Simulation summary

Compound	Symmetry	System	experiment	Method	Result
barium nickel tantalate	P-3m1, no. 164	-	-	r2SCANh	calculated largest gap near EF 4.355 eV; calculated ε(lowest unoccupied) − ε(highest occupied) 4.355 eV; maximum spin magnetic moment on a single atom 1.734 Bohr magnetons
Ba2ZrSnO6	P4/mmm	Sc substituting for Zr, 1 in 4	undoped BaZr0.5Sn0.5O3 (alloy, Pm-3m): band gap 4.2 eV (UV-vis diffuse reflectance at room temperature)	PBE	calculated largest gap near EF 2.002 eV; calculated ε(lowest unoccupied) − ε(highest occupied) 0.000 eV
Ba2SrO3	P-3m1, no. 164	-	-	HSE06	calculated largest gap near EF 3.780 eV; calculated ε(lowest unoccupied) − ε(highest occupied) 3.780 eV
B1 lithium chloride	-	-	band gap 9.5 eV (rock-salt, approximate)	WC	calculated largest gap near EF 6.312 eV; calculated ε(lowest unoccupied) − ε(highest occupied) 6.312 eV
GaSc2Al3N6	Amm2, no. 38	-	-	PBE	calculated largest gap near EF 1.621 eV; calculated ε(lowest unoccupied) − ε(highest occupied) 1.621 eV
tungsten(IV) selenide	P63/mmc, no. 194	ε_biaxial = -1.2%, strain plane (0001)	unstrained WSe2 (2H, P63/mmc): band gap 1.3 eV (time-resolved ARPES)	PBE	calculated largest gap near EF 0.888 eV; calculated ε(lowest unoccupied) − ε(highest occupied) 0.888 eV
rhombohedral SbI3	R-3	Pb substituting for Sb, under -0.5% of biaxial strain in the (0001) plane, 1 in 8	undoped SbI3 (R-3): band gap 2.2 eV	PBEsol+D3	calculated largest gap near EF 2.031 eV; calculated ε(lowest unoccupied) − ε(highest occupied) 0.000 eV
Sr2ZrTiO6	I4/m, no. 87	-	-	WC	calculated largest gap near EF 2.623 eV; calculated ε(lowest unoccupied) − ε(highest occupied) 2.623 eV
ordered W0.5Mo0.5S2	P-3m1, no. 164	-	W0.5Mo0.5S2 (alloy, P63/mmc): band gap 1.4 eV (photoluminescence at ambient conditions)	HSE06@PBE	calculated largest gap near EF 1.321 eV; calculated ε(lowest unoccupied) − ε(highest occupied) 1.321 eV
Mg3Zn5O8	Amm2	-	-	HSE03	calculated largest gap near EF 2.996 eV; calculated ε(lowest unoccupied) − ε(highest occupied) 2.996 eV
ordered Mg0.5Hg0.5S	R3m, no. 160	P_{S} (next to 1 Hg and 3 Mg), 1/14 substitution	-	PBE	calculated largest gap near EF 0.731 eV; calculated ε(lowest unoccupied) − ε(highest occupied) 0.000 eV
InGaAl2Se6	Cm, no. 8	-	-	PBE	calculated largest gap near EF 1.207 eV; calculated ε(lowest unoccupied) − ε(highest occupied) 1.207 eV
HfZr2TiO8	Cmmm, no. 65	-	-	PBE	calculated largest gap near EF 2.576 eV; calculated ε(lowest unoccupied) − ε(highest occupied) 2.576 eV
theta-aluminum(III) oxide	-	V_{O}^{0} (site 2 of 3), 30 atoms per supercell	undoped Al2O3 (θ, C2/m): band gap 7.4 eV	PBE0	calculated largest gap near EF 5.409 eV; calculated ε(lowest unoccupied) − ε(highest occupied) 5.409 eV
Sc2Sb4Se6Te3	P1, no. 1	V_{Sc}^{0} (next to 6 Se), 30 atoms per supercell	-	r2SCAN	calculated largest gap near EF 0.355 eV; calculated ε(lowest unoccupied) − ε(highest occupied) 0.000 eV
CdHg2Te3	C2, no. 5	Bi_{Te} (2-fold site), 16.7% Bi substitution	-	mBJ	calculated largest gap near EF 0.261 eV; calculated ε(lowest unoccupied) − ε(highest occupied) 0.000 eV